Within revPBE+D3, rhombohedral Br₃Cr (remark: D3 may have made this false) is found to have a spin magnetic moment μS on the chromium atom of 2.79 μB. Measurements on Br3Cr (R-3) find an ordered moment of 2.74 μB (for Cr, extrapolated to 0 K, by neutron diffraction, on a powder).

Cr₅Ge₃ in I4/mcm was studied in optB86b-vdW, where its spin magnetic moment μS on the chromium atom equals 0.82 μB.

Cr₂MgO₄ in Cmcm was studied in HSE06, where its spin magnetic moment μS on the chromium atom equals 2.40 μB. As measured, Cr2MgO4 (I41/amd) has an ordered moment of 2.08 μB (for Cr, neutron diffraction).

CrF₃ in R-3c was studied in RPBE, where its spin magnetic moment μS on the chromium atom equals 2.38 μB. Experiment gives it an ordered moment of 3 μB (rhombohedral VF3 type, for Cr, neutron diffraction).